Calculations on Pd3In7 [Im-3m, cubic] with r2SCAN meta-GGA yield a DOS(E_F) of 0.17 per eV per atom.
Calculations on CdRuF6 [R-3, rhombohedral] with r2SCAN meta-GGA yield a formation energy of -2.2 eV atom⁻¹.
With r2SCAN meta-GGA, we obtain for HfTi2AlN [P4/mmm, tetragonal] an occupation n_2p per N atom of 4.1 and an E_F-referenced center of mass of the occupied N 2p partial DOS of -5.54 eV.
With r2SCAN meta-GGA, we obtain for Zr4CoZn [P4/mcc] a mean atoms-in-molecules (AIM) basin volume for Zr of 19.0 Å³, a mean atoms-in-molecules (AIM) basin volume for Co of 19.0 Å³ and a mean atoms-in-molecules (AIM) basin volume for Zn of 20.6 Å³.
With r2SCAN meta-GGA, we obtain for SrZnGe2 [Cmcm, orthorhombic] an Im ε_inter at ħω = 3 eV of 14 and an Im ε_inter at ħω = 5 eV of 7.7.
With r2SCAN meta-GGA, we obtain for Hf2Co3Ir [R-3m, rhombohedral] an Im ε_inter at ħω = 3 eV of 18 and an Im ε_inter at ħω = 5 eV of 9.4.
Calculations on TmAu3 [Pmmn] with r2SCAN meta-GGA yield an intraband plasma frequency of 4.97 eV, a Fermi-surface rms average of v_F of 7.54 ×10⁵ m/s, a product of electrical resistivity ρ and carrier mean free path λ of 16.1 ×10⁻¹⁶ Ω m², a minimum plasma frequency of 4.53 eV, a largest principal plasma frequency of 5.23 eV and a ρλ product along the best axis of 14.7 ×10⁻¹⁶ Ω m².
With r2SCAN meta-GGA, we obtain for SrI2-type calcium chloride a formation energy of -2.7 eV atom⁻¹. In the lab, CaCl2 (Pnnm) shows a formation enthalpy of -795.4 kJ/mol, or -2.748 eV/atom (quoted from a thermochemical compilation).
With r2SCAN meta-GGA, we obtain for Na2BaAl4Si4O16 [Iba2, orthorhombic] a band gap E_g neglecting spin-orbit coupling (r2SCAN) of 5.52 eV.
Calculations on NiSb3(PO4)6 [R3, rhombohedral] with r2SCAN+U yield a stiffness coefficient c15 of 1.4 GPa.
Calculations on SrGa2As2O7 [R32] with r2SCAN meta-GGA yield a Pugh ratio (K/G) of 3.13, a longitudinal elastic wave velocity (v_l) of 4.83 km s⁻¹, a shear wave velocity of 2.29 km s⁻¹, a mean acoustic wave velocity of 2.57 km s⁻¹, a Debye temperature of 303 K and a κ_L,min of 0.82 W/(m·K).
With r2SCAN+rVV10, we obtain for AgTi2Te4 [P2/m, monoclinic] a mean atoms-in-molecules (AIM) basin volume for Ag of 19.3 Å³, a mean atoms-in-molecules (AIM) basin volume for Ti of 11.4 Å³ and a mean atoms-in-molecules (AIM) basin volume for Te of 35.4 Å³.
With r2SCAN with spin–orbit coupling, we obtain for HgSnI2 [R3m, rhombohedral] a r2SCAN band gap with spin-orbit coupling of 1.54 eV.
With r2SCAN meta-GGA, we obtain for Lu2Mo3Si4 [Pnma, orthorhombic] an electric field gradient V_zz at Lu of -6.38 ×10²¹ V/m², an EFG asymmetry (Lu) of 0.98, a magnitude of C_Q(Lu) of 538 MHz and a frequency of the uppermost Lu NQR line of 103 MHz.
Calculations on SrSiAs2 [C2/c, monoclinic] with r2SCAN+rVV10 yield a convex hull distance ΔE_hull of 17 meV per atom, a cohesion energy of 3.99 eV atom⁻¹ and a ρ of 4.37 g/cm3.
With r2SCAN meta-GGA, we obtain for La3NiPt2Zn3 [P-62m] a reflection dip wavelength λ_dip of 390 nm and a R at the reflectance dip of 41 %.